With MACE-MPA-0 (machine-learned potential), we obtain for Au2CuIn [Pmmm] a cell volume per atom of 17.5 Å^3/atom.

Calculations on HfZr3N4 [Cmmm] with rSCAN yield a DOS near EF (about ±0.4 eV) of 0.318 states/eV per atom.

With SevenNet-0 (machine-learned potential), we obtain for Cu6GaSn [P-6m2] (1 + 1 superlattice) a bulk modulus of 117 GPa.

With PET-OMAD-S (machine-learned potential), we obtain for Mg₂ZnCdHg₂Te₆ [Pmn2₁] (2 + 2 superlattice) a bulk modulus of 39 GPa.

With r2SCAN meta-GGA, we obtain for ordered Ba₀.₅Sr₀.₅O₂ [P4/mmm] (1 + 1 superlattice) a directionally averaged hole effective mass (harmonic mean) of 2.646 m_e.

With GGA-PBEsol, we obtain for AlAg [Pmma] (1 + 1 superlattice) a DOS near EF (about ±0.4 eV) of 0.269 states/eV per atom.

Calculations on GaNiZn₂Sb₂ [P4̄m2] (1 + 1 superlattice) with GGA-PBE yield a DOS near EF (about ±0.4 eV) of 0.395 states/eV per atom.

Calculations on Fe₂PdPtNi₄ [Pmm2] (1 + 1 superlattice) with MACE-MPA-0 (machine-learned potential) yield a θD from the mean sound velocity of 416.0 K.

With DFT-LDA, we obtain for ordered TiSe₀.₅S₀.₅ [P2₁/c] (2 + 2 superlattice) (remark: doubtful: the average over energy may be far from the value at the Fermi level itself, and can even change the other way) a DOS near EF (about ±0.4 eV) of 0.622 states/eV per atom.

Calculations on a two-dimensional crystal of VSSe (two layers, turned 180°, Se over V) with revPBE yield a magnetization M of 0.20 Bohr magnetons per atom.

Calculations on a two-dimensional crystal of CrPCl (two layers, turned 180°, P over Cl) with rev-vdW-DF2 yield an a of 3.465 Å, a mean nearest-neighbour distance of 2.352 Å, a vertical distance between the top and bottom atoms of 8.486 Å and a center-to-center interlayer distance of 5.874 Å.

With GW (G0W0@PBE), we obtain for rock-salt CsBr a calculated Eg of 6.89 eV. As measured, CsBr (CsCl type, Pm-3m) has a band gap of 7.3 eV (mostly low-temperature values).

Calculations on ordered Mo₀.₅W₀.₅S₀.₅Se₁.₅ [P3m1] (1 + 1 superlattice) with DFT-LDA yield a cell volume per atom of 18.9 Å^3/atom.

With GGA-PBEsol, we obtain for PbSnSSe [P4/mmm] a formation energy per atom of -0.48 eV per atom.

Calculations on TiZrGe [Cmcm] with r2SCAN meta-GGA yield a DOS near EF (about ±0.4 eV) of 1.101 states/eV per atom.

Calculations on a two-dimensional crystal of PbI₂ (two layers, parallel, I over I) with r²SCAN+D3(BJ) yield a binding energy per unit area between the two layers of 0.096 J/m2.

Calculations on tetragonal BaNi₂As₂ with GGA-PBE yield a DOS near EF (about ±0.4 eV) of 0.760 states/eV per atom.

Calculations on ordered Hg₀.₅Zn₀.₅S [R3m] with Stillinger-Weber (force field) yield a cell volume per atom of 22.3 Å^3/atom.

Calculations on AlGaAs2 [P3m1] (1 + 1 superlattice) with GGA-PBEsol yield a bulk modulus of 72 GPa.

With GGA-PBE, we obtain for a two-dimensional crystal of Tl₂O (two layers, turned 180°, Tl over Tl) a calculated smallest direct gap of 0.613 eV.

With rev-vdW-DF2, we obtain for a two-dimensional crystal of LuTlPI (two layers, parallel, Tl over I) a binding energy per unit area between the two layers of 0.148 J/m2.

With r²SCAN+rVV10, we obtain for NbWS₄ [P6̄m2] (remark: doubtful) a DOS near EF (about ±0.4 eV) of 0.347 states/eV per atom.

With DFT-LDA, we obtain for PtAgCu₂ [P4/mmm] (remark: doubtful: it includes the strain energy of another functional's geometry) a formation energy per atom of -0.04 eV per atom.

With GGA-PBE, we obtain for fcc Cu a DOS near EF (about ±0.4 eV) of 0.303 states/eV per atom, a free-carrier plasma energy averaged over all directions of 8.942 eV and a ρ × λ (directional average) of 6.761 10⁻¹⁶ Ω m². Measurements on Cu (Fm-3m) find a plasma energy of 8.8 eV (Drude fit to optical data).